Computed values

MS0 predicts that SnLu$_3$C (Pm$\bar{3}$m) has a formation energy per atom of -0.68 eV atom⁻¹. SevenNet-l3i5 (machine-learned potential) gives NiSnF6 (R-3) (remark: without LO-TO splitting) a highest Γ-point phonon frequency of 572 cm⁻¹. r2SCAN+D3(BJ) predicts that 2H-TaS$_2$ (under biaxial strain of -3% in the (0001) plane) has a lattice constant a of 3.220 angstrom, a unit-cell edge length c of 12.19 angstrom, a density of 7.438 g/cc, a ⟨d$_{NN}$⟩ of 2.442 angstrom, a smallest first-neighbour distance of tantalum of 2.442 angstrom and a distance from Ta to its farthest first-shell neighbor of 2.442 angstrom. In the lab, unstrained TaS2 (2H, P63/mmc) shows a = 3.34 Å. In the lab, unstrained TaS2 (hexagonal, P63/mmc) shows a density of 6.86 g/cm³. GAM gives RbAlSi (P-6m2) a formation energy per atom of 0.45 eV atom⁻¹. HSE06 predicts that Al$_2$Ga$_2$BAs$_5$ (R3m) (+1.5% (10$\bar{1}$0) biaxial strain, out-of-plane dimension fixed) has a calculated band gap of 0.73 eV. r2SCAN gives CuPt$_2$Mo (P4/mmm) a softest optical mode frequency at q = 0 (negative if unstable) of 95.76 cm⁻¹. r2SCAN predicts that CuAu-ordered InAgSe$_2$ (P$\bar{4}$m2) has a formation energy per atom of -0.52 eV atom⁻¹. When InAgSe2 (I-42d) is measured, the formation enthalpy is -241.8 kJ/mol. MACE-MPA-0 (machine-learned potential) gives AuCuAg$_2$Cs$_4$Te$_4$ (Imm2) a Voigt–Reuss–Hill shear modulus of 12.83 GPa, an aggregate Young's modulus Y (VRH) of 32.59 GPa, a maximum zone-centre phonon frequency ω$_{max}$ of the modelled cell of 158.8 cm⁻¹, an energy of mixing ΔE$_{mix}$ (reference states: Cs$_2$AgAuTe$_2$ and Cs$_2$AgCuTe$_2$, both in space group P$\bar{6}$m2) of -3.043 meV per atom, a ν$_H$ of 0.270 and a longitudinal sound speed in the polycrystalline material of 2.708 km s⁻¹. HSE06 predicts that TiTa$_3$CN$_3$ (Pm) (remark: doubtful: it includes the strain energy of another functional's geometry) has a formation energy per atom of -1.05 eV atom⁻¹. r2SCAN predicts that ordered Ga$_2$Si$_{0.5}$Ge$_{0.5}$Se (I$\bar{4}$) has an electron band mass of 0.08 m0. HSE06 predicts that Sn4F4I3Br (Cm) has a calculated band gap of 2.60 eV. HSE06 gives Sn$_3$CoRe$_2$ (Cmmm) (remark: doubtful: the cells may be in different spin or electronic states, so their differences needn't come from the stated change) an average DOS within approximately ±0.2 eV of the Fermi level of 0.369 states/eV per atom. BEEF-vdW gives CdZnCuMgSe$_4$ (I$\bar{4}$) a calculated band gap of 0.00 eV. LDA predicts that Cu2InAlS4 (I-4) (remark: doubtful: it includes the strain energy of another functional's geometry) has a formation energy per atom of -0.74 eV atom⁻¹. r2SCAN predicts that Pb$_2$CdS$_3$ (Immm) (under biaxial strain of -1.6% in the (001) plane) has a lattice constant a of 3.990 angstrom, a b-axis length of 5.800 angstrom, a unit-cell edge length c of 12.48 angstrom, a density of 7.165 g/cc, a ⟨d$_{NN}$⟩ of 2.797 angstrom and a smallest first-neighbour distance of sulfur of 2.717 angstrom. r2SCAN predicts that AuNaF$_6$ (R$\bar{3}$) has a m$_h$* (harmonic average over directions) of 3.792 m0. r2SCAN predicts that Ge (P43212) has a longitudinal sound speed in the polycrystalline material of 4.968 km s⁻¹, a polycrystalline shear wave velocity of 3.096 km s⁻¹ and a Debye temperature derived from elastic moduli of 368.8 K. Experimentally, Ge (Fd-3m) has a longitudinal speed of sound of 5.41 km/s. Experimentally, Ge (cubic, Fd-3m) has a transverse speed of sound of 3.207 km/s (0 K). Experimentally, Ge (phase not stated) has a Debye temperature of 374 K (low temperature limit). PET-MAD-S 1.6 (machine-learned potential) gives InZnAg$_2$ (Fmmm) a mean atomic volume of 17.9 A^3/atom. PBEsol gives rutile HfO$_2$ a mean atomic volume of 12.3 A^3/atom. As measured, HfO2 (P21/c) has a volume of 11.53 Å³/atom (diffraction). PET-OMat-S (machine-learned potential) predicts that Al$_4$Hf$_3$B$_2$ (R32) has a formation energy per atom of -0.20 eV atom⁻¹. PBEsol on HSE06 bands + SOC predicts that AlB$_2$N$_3$ (Imm2) (5 GPa) has a one-third of the trace of the electron mobility tensor at room temperature of 715.5 cm2/V·s and a Tr(μ$_h$)/3 at room temperature of 162.5 cm2/V·s. HSE06 predicts that AlN (F-43m) has a calculated E$_g$^dir of 5.576 eV. In the lab, AlN (F-43m) shows a smallest direct gap of 5.93 eV (film, spectroscopic ellipsometry). PBEsol predicts that hcp Cd (P63/mmc) has a mean atomic volume of 21.4 A^3/atom. In the lab, it shows a volume of 21.59 Å³/atom (diffraction). r2SCAN+rVV10 predicts that Ga$_2$SbBi (I$\bar{4}$2d) has a formation energy per atom of -0.10 eV atom⁻¹.